orthorhombic lanthanum iron oxide (Pnma, No. 62)
functional: LAK
remark: in its own antiferromagnetic order
total magnetic moment per atom: 0.00 μ_B/atom
experimental value: saturation moment per atom = 0.0088 μB (orthorhombic perovskite, single crystal, in a saturating field, weak ferromagnetic moment of canted antiferromagnet)

Th3Si2 (P4/mbm)
functional: SCAN
total magnetic moment per atom: 0.00 μ_B/atom

La3 Si2 (P4/mbm, No. 127)
functional: r2SCAN
total magnetic moment per atom: 0.13 μ_B/atom

CsCl-type LuPd (Pm-3m, No. 221)
functional: vdW-DF-cx
total magnetic moment per atom: 0.00 μ_B/atom

L12 CrPt3 (Pm-3m, No. 221)
functional: optB86b-vdW
total magnetic moment per atom: 0.68 μ_B/atom
experimental value: saturation moment per atom = 0.63 μB (spontaneous magnetization)

spinel cadmium selenochromite (Fd-3m, No. 227)
functional: r2SCAN
total magnetic moment per atom: 0.86 μ_B/atom
experimental value: saturation moment per atom = 0.803 μB (spinel)

manganese(II) aluminate spinel
functional: PBEsol
remark: in its own antiferromagnetic order
total magnetic moment per atom: 0.00 μ_B/atom

spinel LiTi2O4
functional: r²SCANh
total magnetic moment per atom: 0.14 μ_B/atom

Bi4 Ce3 Pd3 (I-43d, No. 220)
functional: vdW-DF-cx
total magnetic moment per atom: 0.00 μ_B/atom

filled skutterudite CaFe4Sb12
functional: BLYP
remark: in its own antiferromagnetic order
total magnetic moment per atom: 0.00 μ_B/atom

2-manganese tetraphosphide
functional: vdW-DF2
total magnetic moment per atom: 0.00 μ_B/atom

B1 gadolinium(III) nitride
functional: HSE06+D3
total magnetic moment per atom: 3.50 μ_B/atom
experimental value: saturation moment per atom = 3.3 μB (0 K)

calcite-type vanadium(III) borate
functional: r²SCAN+D3
total magnetic moment per atom: 0.40 μ_B/atom
experimental value: saturation moment per atom = 0.362 μB (single crystal, static magnetisation)

layered LiVO2 (R-3m)
functional: r²SCAN+D4
remark: in its own antiferromagnetic order
total magnetic moment per atom: 0.00 μ_B/atom

Al2 Mn3 O12 Si3 (Ia-3d, No. 230)
functional: r2SCAN
remark: in its own antiferromagnetic order
total magnetic moment per atom: 0.00 μ_B/atom

EuB6 (europium hexaboride) (Pm-3m, No. 221)
functional: LDA
remark: in its own antiferromagnetic order
total magnetic moment per atom: 0.00 μ_B/atom
experimental value: net moment = 1 μB/atom